Calculated properties

| Compound | Space group | System | Method | Remark | Result | measured |
|---|---|---|---|---|---|---|
| cubic Zr₂La₂O₇ | Fd3̄m, No. 227 | Fe_Zr, 1 in 8 | HSE | - | calculated widest gap in the density of states around E_F 1.365 eV; calculated E_LUMO − E_HOMO 1.365 eV; total spin magnetic moment of the cell 4 μB; maximum spin magnetic moment on a single atom 3.532 μB | - |
| Na4MoN2O2 | P-1 | neutral O vacancy (4-fold site), 36-atom cell | r2SCANh | - | calculated widest gap in the density of states around E_F 2.491 eV; calculated E_LUMO − E_HOMO 2.491 eV | - |
| triclinic Ge₃SSeTe | P1, No. 1 | V_Te× (site 2 of 2), 36-atom cell | HSE | - | calculated widest gap in the density of states around E_F 0.576 eV; calculated E_LUMO − E_HOMO 0.576 eV | - |
| stannite Cu2ZnSiTe4 | I-42m | Sc substituting for Zn, 1 in 5 | HSE | - | calculated widest gap in the density of states around E_F 1.104 eV; calculated E_LUMO − E_HOMO 0.000 eV | undoped Cu2ZnSiTe4 (stannite, I-42m): band gap = 1.47 eV (300 K, direct) |
| Tl6SBr4 | P4/mnc | - | HSE | - | calculated widest gap in the density of states around E_F 2.322 eV; calculated E_LUMO − E_HOMO 2.322 eV | - |
| metacinnabar (HgS) | - | - | M06-2X | - | calculated widest gap in the density of states around E_F 2.710 eV; calculated E_LUMO − E_HOMO 2.710 eV | HgS (F-43m): optical gap = 0.54 eV (film, absorption edge from transmission and reflection) |
| B-Nb2O5 | C2/c | Li substituting for Nb, 1 in 8 | r2SCAN50 | doubtful | calculated widest gap in the density of states around E_F 5.899 eV | undoped Nb2O5 (amorphous): band gap = 3.4 eV |
| ilmenite-type MgSiO₃ | - | Br_O, 2.38% Br | HSE | - | calculated widest gap in the density of states around E_F 4.290 eV; calculated E_LUMO − E_HOMO 2.233 eV; total spin magnetic moment of the cell 1 μB; maximum spin magnetic moment on a single atom 0.174 μB | undoped MgSiO3 (enstatite, Pbca): band gap = 8.8 eV (300 K, normal-incidence specular reflectance) |
| cubic SnCs₂F₆ | Fm3̄m, No. 225 | K_Cs, 12.5% K | vdW-DF3-opt1 | - | calculated widest gap in the density of states around E_F 5.687 eV; calculated E_LUMO − E_HOMO 5.687 eV | - |
| trigonal ZnS | P3m1, No. 156 | Se_Zn (site 1 of 8), 1 in 24 | HSE | - | calculated widest gap in the density of states around E_F 2.251 eV; calculated E_LUMO − E_HOMO 2.251 eV | undoped ZnS (zincblende, F-43m): band gap = 3.54 eV (300 K, direct) |
| TiIrCoSi | F-43m | Mg substituting for Ti, 25% Mg | HSE | not the ground state | calculated widest gap in the density of states around E_F 0.260 eV; calculated E_LUMO − E_HOMO 0.000 eV; total spin magnetic moment of the cell 6 μB; maximum spin magnetic moment on a single atom 1.641 μB | - |
| monoclinic ordered AgAlS₀.₅Te₁.₅ | C2, No. 5 | - | AM05 | - | calculated widest gap in the density of states around E_F 1.181 eV; calculated E_LUMO − E_HOMO 1.181 eV | - |
| orthorhombic ordered Cd₀.₈₇₅Zn₀.₁₂₅S | Imm2, No. 44 | - | evGW0@r2SCAN | - | calculated widest gap in the density of states around E_F 0.881 eV; calculated E_LUMO − E_HOMO 0.881 eV | - |
| Sc2Zn2O5 | R3m | - | HSE | - | calculated widest gap in the density of states around E_F 4.253 eV; calculated E_LUMO − E_HOMO 4.253 eV | - |
| hexagonal VMo₃S₆Se₂ | P6̄m2, No. 187 | v_Se×, 36-atom cell | HSEsol | doubtful | calculated widest gap in the density of states around E_F 0.232 eV; total spin magnetic moment of the cell 0.500 μB; maximum spin magnetic moment on a single atom 0.155 μB | - |
| ZrS3 | P21/m | - | r2SCAN+D3(BJ)-ATM | - | calculated widest gap in the density of states around E_F 1.460 eV; calculated E_LUMO − E_HOMO 1.460 eV | optical gap = 2.08 eV (ZrSe3 type, single crystal, indirect exciton gap, E perpendicular to b, optical absorption) |
| tetragonal LaVO4 | I41/amd | Gd substituting for V, 1 in 6 | mBEEF | - | calculated widest gap in the density of states around E_F 1.871 eV; calculated E_LUMO − E_HOMO 0.973 eV | undoped LaVO4 (monoclinic monazite, P21/c): band gap = 3.4 eV (powder, 300 K, diffuse reflectance) |
| zinc-blende CdS | - | Ir_Cd, 1 in 16 | B1WC | - | calculated widest gap in the density of states around E_F 1.109 eV; calculated E_LUMO − E_HOMO 1.109 eV; total spin magnetic moment of the cell 3 μB; maximum spin magnetic moment on a single atom 1.796 μB | undoped CdS (zincblende, F-43m): band gap = 2.4 eV (300 K, direct) |
| chalcopyrite GaAgSe₂ | - | - | TASK | - | calculated widest gap in the density of states around E_F 1.514 eV; calculated E_LUMO − E_HOMO 1.514 eV | band gap = 1.7 eV (optical absorption edge) |
| monoclinic InScGe₂O₇ | C2, No. 5 | V_O× (site 1 of 4), 33-atom cell | r²SCAN | - | calculated widest gap in the density of states around E_F 2.782 eV; calculated E_LUMO − E_HOMO 2.782 eV | - |
| rhombohedral RuLaBa₂O₆ | R3̄, No. 148 | Cl_O, 1 in 18 | HISS | not the ground state; doubtful | calculated widest gap in the density of states around E_F 1.300 eV | - |
| trigonal PtSnZrS₆ | P3m1, No. 156 | Ta_Zr, 1 in 4 | DFT-LDA | - | calculated widest gap in the density of states around E_F 0.241 eV; calculated E_LUMO − E_HOMO 0.000 eV | - |
| tetragonal CdLiPSe₄ | I4̄, No. 82 | V_P×, 35-atom cell | r2SCAN+rVV10 | - | calculated widest gap in the density of states around E_F 0.675 eV; calculated E_LUMO − E_HOMO 0.546 eV | - |
| LaCO | C2/m | P substituting for C, 1 in 8 | r²SCAN | - | calculated widest gap in the density of states around E_F 1.569 eV; calculated E_LUMO − E_HOMO 0.404 eV | - |
| monoclinic CsH₄AlO₂F₄ | C2/c, No. 15 | V_F× (site 1 of 2), 24-atom cell | r2SCAN+D3(BJ)-ATM | doubtful: a label or description may not fit the structure that was computed | calculated widest gap in the density of states around E_F 5.092 eV; calculated E_LUMO − E_HOMO 0.927 eV | - |
| rhombohedral ordered MgIn₁.₅Ga₀.₅O₄ | R3̄m, No. 166 | Zn_In, 1 in 12 | CAM-B3LYP | doubtful | calculated widest gap in the density of states around E_F 3.545 eV | - |
| rhombohedral ordered Mg₀.₄Zn₀.₆Se₀.₈Te₀.₂ | R3m, No. 160 | V_Mg× (next to 1 Se and 3 Te), 40-atom cell | r2SCAN+D3(BJ) | doubtful | calculated widest gap in the density of states around E_F 1.286 eV | - |
| AlN | P42/mnm | - | r2SCAN0 | - | calculated widest gap in the density of states around E_F 6.331 eV; calculated E_LUMO − E_HOMO 6.331 eV | AlN (phase not stated): band gap = 6.28 eV (5 K, direct, optical absorption) |
| monoclinic Mg₂C₃ | C2/m, No. 12 | Pb_Mg, 12.5% Pb | r²SCAN | - | calculated widest gap in the density of states around E_F 1.262 eV; calculated E_LUMO − E_HOMO 1.262 eV | - |
| rhombohedral Ag₃PO₄ | R3c, No. 161 | - | GGA-PBEsol | - | calculated widest gap in the density of states around E_F 0.857 eV; calculated E_LUMO − E_HOMO 0.857 eV | - |
| wurtzite-derived Zn₂PN₃ | - | Sb_P, 12.5% Sb | HSE | - | calculated widest gap in the density of states around E_F 3.594 eV; calculated E_LUMO − E_HOMO 3.594 eV | undoped Zn2PN3 (Cmc21): band gap = 3.8 eV (powder, 295 K, diffuse reflectance) |
| trigonal ordered Mg₀.₂₅Zn₀.₇₅Se₀.₇₅Te₀.₂₅ | P3m1, No. 156 | - | mBEEF | - | calculated widest gap in the density of states around E_F 1.190 eV; calculated E_LUMO − E_HOMO 1.190 eV | - |